Calculated properties

In the lab, LaP (Fm-3m) shows a = 6.02 Å (cubic) and a density of 5.22 g/cm³. At the GGA-PBEsol level, B1 LaP shows a lattice constant a of 5.981 Å, a density of 5.274 g/cm³, a mean distance to the nearest neighbour of 2.990 Å, a shortest distance from La to its first shell of neighbours of 2.990 Å and a longest distance from La to its first shell of neighbours of 2.990 Å.
At the GGA-PBEsol level, PdNiGe$_{2}$ (space group Pmn2$_{1}$, #31) (+1.2% uniaxial strain along [010]) shows a lattice constant a of 3.495 Å, a lattice constant b of 5.603 Å, a lattice constant c of 5.961 Å, a density of 8.831 g/cm³, a mean distance to the nearest neighbour of 2.407 Å and a shortest distance from Ge to its first shell of neighbours of 2.402 Å.
At the GGA-PBEsol level, Zn3STe2 (space group I4/mmm) shows a lattice constant a of 3.860 Å, a lattice constant c of 16.95 Å, a density of 6.357 g/cm³ and a mean distance to the nearest neighbour of 2.569 Å.
Experiment gives CO2 (solid, Pa-3) at ambient pressure a density of 1522 kg/m³ (213 K). At the GGA-PBE level, CO$_{2}$ (space group P3$_{1}$21, #152) (at 5 GPa) shows a lattice constant a of 4.028 Å, a lattice constant c of 4.594 Å, a density of 3.397 g/cm³, a mean distance to the nearest neighbour of 1.396 Å and a mean distance from the C site to its 4 nearest neighbours of 1.399 Å.
At the GGA-PBE level, V$_{3}$Zn$_{2}$C (space group P4$_{1}$32, #213) shows a lattice constant a of 6.634 Å.
According to r2SCAN+D3(BJ), CuSn$_{2}$ZnO$_{4}$ (space group P4mm, #99) (at 1.5 GPa) has a lattice constant a of 3.796 Å, a lattice constant c of 7.615 Å, a density of 6.512 g/cm³, a mean distance to the nearest neighbour of 2.030 Å, a shortest distance from O to its first shell of neighbours of 1.929 Å and a longest distance from O to its first shell of neighbours of 2.181 Å.
At the r²SCAN level, Rb$_{2}$PtSi$_{2}$ (space group P-3m1, #164) shows a lattice constant a of 5.958 Å, a lattice constant c of 6.618 Å, a density of 3.447 g/cm³ and a mean distance to the nearest neighbour of 2.706 Å.
At the GGA-PBEsol level, Sr$_{2}$Hg$_{4}$TlIn (space group R-3m, #166) (-2.4% uniaxial strain along [0001]) shows a lattice constant a of 5.328 Å, a lattice constant c of 25.33 Å, a density of 10.37 g/cm³, a mean distance to the nearest neighbour of 3.143 Å, a shortest distance from Hg to its first shell of neighbours of 3.094 Å and a longest distance from Hg to its first shell of neighbours of 3.721 Å.
At the GGA-PBEsol level, Fe9CoPd2 (space group P4/mmm) (-0.75% biaxial strain in the (001) plane) shows a lattice constant a of 3.965 Å, a lattice constant c of 9.081 Å, a density of 9.005 g/cm³, a mean distance to the nearest neighbour of 2.473 Å, a shortest distance from Pd to its first shell of neighbours of 2.517 Å and a longest distance from Pd to its first shell of neighbours of 3.197 Å.
Measurements on unstrained BaTi2O5 (monoclinic, C2) find a density of 5.2 g/cm³ (single crystal). At the GGA-PBE level, BaTi$_{2}$O$_{5}$ (space group C2/m, #12) (-1.5% biaxial strain in the (001) plane) shows a lattice constant a of 16.78 Å, a lattice constant b of 3.847 Å, a lattice constant c of 9.868 Å, a density of 5.016 g/cm³, a mean distance to the nearest neighbour of 1.977 Å and a shortest distance from O to its first shell of neighbours of 1.739 Å.
At the GGA-PBE level, Er$_{8}$FeGe$_{2}$Sb$_{4}$ (space group I-42m, #121) shows a lattice constant a of 11.31 Å and a lattice constant c of 5.730 Å.
At the PBE+D3(BJ) level, GaB5N4P2 (space group Amm2) shows a lattice constant a of 6.724 Å, a lattice constant b of 2.826 Å, a lattice constant c of 15.15 Å, a density of 2.788 g/cm³ and a mean distance to the nearest neighbour of 1.561 Å.
In the lab, unstrained Li2SrGeS4 (tetragonal, I-42m) shows a density of 3.027 g/cm³ (calculated from X-ray cell). In the lab, unstrained Li2SrGeS4 (I-42m) shows a = 6.542, c = 7.751 Å (293 K, diffraction). At the LDA level, Li$_{2}$SrGeS$_{4}$ (space group I-42m, #121) (-1.6% biaxial strain in the (001) plane) shows a lattice constant a of 6.350 Å, a lattice constant c of 7.708 Å, a density of 3.231 g/cm³, a mean distance to the nearest neighbour of 2.343 Å, a shortest distance from Sr to its first shell of neighbours of 2.979 Å and a longest distance from Sr to its first shell of neighbours of 3.146 Å.
According to GGA-PBEsol, Mg$_{3}$CdZn$_{2}$O$_{6}$ (space group Cm, #8) (+2.4% biaxial strain in the (001) plane) has a lattice constant a of 17.69 Å, a lattice constant b of 3.387 Å, a lattice constant c of 5.081 Å, a density of 4.495 g/cm³, a mean distance to the nearest neighbour of 1.998 Å and a shortest distance from Mg to its first shell of neighbours of 1.950 Å.
Experimentally, SnP (GeP type, tetragonal, I4mm) has a = 3.831, c = 5.963 Å (high-pressure phase quenched to ambient, powder X-ray diffraction) and a density of 5.68 g/cm³ (high-pressure phase quenched to ambient, powder X-ray diffraction). According to GGA-PBE, SnP (space group I4mm) (-2% biaxial strain in the (001) plane) has a lattice constant a of 3.790 Å, a lattice constant c of 6.179 Å, a density of 5.600 g/cm³, a mean distance to the nearest neighbour of 2.630 Å, a shortest distance from P to its first shell of neighbours of 2.630 Å and a longest distance from P to its first shell of neighbours of 2.719 Å.
At the GGA-PBE level, Sm$_{8}$FeCd$_{3}$ (space group P6$_{3}$mc, #186) shows a lattice constant a of 10.50 Å and a lattice constant c of 7.182 Å.
At the GGA-PBE level, In$_{4}$P$_{2}$AsSb (space group R3m, #160) shows a lattice constant a of 4.369 Å, a lattice constant c of 42.98 Å, a density of 5.034 g/cm³ and a mean distance to the nearest neighbour of 2.637 Å.
At the rev-vdW-DF2 level, HfPtSe$_{4}$ (space group P2/m, #10) shows a lattice constant a of 6.022 Å, a lattice constant b of 3.755 Å, a lattice constant c of 6.149 Å, a density of 8.238 g/cm³, a mean distance to the nearest neighbour of 2.584 Å and a β of the conventional cell of 91.94 °.
According to GGA-PBE, TiTaMo4 (space group Amm2) (+0.8% uniaxial strain along [001]) has a lattice constant a of 4.470 Å, a lattice constant b of 3.184 Å, a lattice constant c of 13.66 Å, a density of 10.47 g/cm³, a mean distance to the nearest neighbour of 2.732 Å and a shortest distance from Ti to its first shell of neighbours of 2.719 Å.
When unstrained ZnIn2Se4 (defect chalcopyrite, I-4) is measured, a = 5.711, c = 11.42 Å (298 K) and the density is 5.44 g/cm³. At the r²SCAN level, ZnIn$_{2}$Se$_{4}$ (space group I-4, #82) (+1.5% biaxial strain in the (001) plane) shows a lattice constant a of 5.834 Å, a lattice constant c of 11.45 Å, a density of 5.204 g/cm³, a mean distance to the nearest neighbour of 2.519 Å, a shortest distance from Zn to its first shell of neighbours of 2.482 Å and a longest distance from Zn to its first shell of neighbours of 2.482 Å.
As measured, SrTiO3 (cubic perovskite, Pm-3m) at ambient pressure has a = 3.904 Å (300 K, X-ray diffraction). As measured, SrTiO3 (tausonite, cubic perovskite, Pm-3m) at ambient pressure has a density of 5.12 g/cm³. At the GGA-PBEsol level, cubic SrTiO$_{3}$ (space group Pm-3m, #221) (at 2 GPa) shows a lattice constant a of 3.882 Å, a density of 5.207 g/cm³, a mean distance to the nearest neighbour of 2.102 Å, a shortest distance from Sr to its first shell of neighbours of 2.745 Å, a longest distance from Sr to its first shell of neighbours of 2.745 Å and a change in volume of -1.043 %.
According to GGA-PBEsol, Ba$_{2}$BiTaO$_{6}$ (space group P4/mmm, #123) has a lattice constant a of 4.267 Å, a lattice constant c of 8.579 Å, a density of 8.086 g/cm³ and a mean distance to the nearest neighbour of 2.245 Å.
According to GGA-PBEsol, FeTeSe (space group Pmn2$_{1}$, #31) has a lattice constant a of 3.702 Å, a lattice constant b of 4.944 Å, a lattice constant c of 5.939 Å, a density of 8.018 g/cm³, a mean distance to the nearest neighbour of 2.410 Å and a shortest distance from Fe to its first shell of neighbours of 2.379 Å.
At the PBE+U level, SrCaCo$_{4}$O$_{8}$ (space group Imm2, #44) shows a lattice constant a of 8.058 Å, a lattice constant b of 9.270 Å and a lattice constant c of 5.127 Å.
According to r2SCAN+D3(BJ), MoReS$_{4}$ (space group C2/m, #12) (-1% uniaxial strain along [001]) has a lattice constant a of 25.14 Å, a lattice constant b of 3.157 Å, a lattice constant c of 5.454 Å, a density of 6.449 g/cm³, a mean distance to the nearest neighbour of 2.380 Å and a shortest distance from S to its first shell of neighbours of 2.359 Å.
At the r²SCAN level, Ge$_{3}$Si$_{8}$C (space group Cm, #8) (-3% uniaxial strain along [100]) shows a lattice constant a of 8.619 Å, a lattice constant b of 3.780 Å, a lattice constant c of 15.02 Å, a density of 3.218 g/cm³, a mean distance to the nearest neighbour of 2.215 Å and a shortest distance from C to its first shell of neighbours of 1.939 Å.
According to GGA-PBE, Zr$_{3}$NbTi$_{4}$Si$_{8}$ (space group Pmm2, #25) (-0.8% biaxial strain in the (001) plane) has a lattice constant a of 3.709 Å, a lattice constant b of 7.580 Å, a lattice constant c of 9.107 Å, a density of 5.077 g/cm³, a mean distance to the nearest neighbour of 2.624 Å and a shortest distance from Zr to its first shell of neighbours of 2.694 Å.
At the GGA-PBEsol level, Al$_{4}$P$_{2}$AsSb (space group Pmm2, #25) (+3% uniaxial strain along [001]) shows a lattice constant a of 3.987 Å, a lattice constant b of 7.983 Å, a lattice constant c of 5.852 Å, a density of 3.268 g/cm³, a mean distance to the nearest neighbour of 2.443 Å and a shortest distance from Al to its first shell of neighbours of 2.412 Å.
When unstrained SiO2 (quartz, P3121) is measured, a = 4.913, c = 5.405 Å (298 K). When unstrained SiO2 (β-quartz (low-temperature form, trigonal), P3121) is measured, the density is 2.65 g/cm³ (293 K). According to r²SCAN, α-quartz SiO2 (space group P3221) (+0.5% biaxial strain in the (0001) plane) has a lattice constant a of 4.949 Å, a lattice constant c of 5.414 Å, a density of 2.606 g/cm³, a mean distance to the nearest neighbour of 1.613 Å, a shortest distance from O to its first shell of neighbours of 1.613 Å and a longest distance from O to its first shell of neighbours of 1.617 Å.
According to rev-vdW-DF2, AuBNCl (space group P3m1, #156) has a lattice constant a of 3.169 Å, a lattice constant c of 6.764 Å, a density of 7.262 g/cm³ and a mean distance to the nearest neighbour of 1.756 Å.
At the GGA-PBE level, Li$_{3}$TlTe$_{3}$ (space group Pm-3m, #221) (-0.5% biaxial strain in the (111) plane) shows a lattice constant a of 6.019 Å, a density of 4.631 g/cm³, a mean distance to the nearest neighbour of 3.009 Å, a shortest distance from Tl to its first shell of neighbours of 3.009 Å, a longest distance from Tl to its first shell of neighbours of 3.009 Å and a strain normal to the (111) plane of 0.669 %.
At the r²SCAN level, CoNi$_{2}$Cu$_{2}$ (space group R3m, #160) (-1.5% biaxial strain in the (0001) plane) shows a lattice constant a of 2.439 Å, a lattice constant c of 31.09 Å, a density of 9.433 g/cm³, a mean distance to the nearest neighbour of 2.439 Å, a shortest distance from Cu to its first shell of neighbours of 2.439 Å and a longest distance from Cu to its first shell of neighbours of 2.550 Å.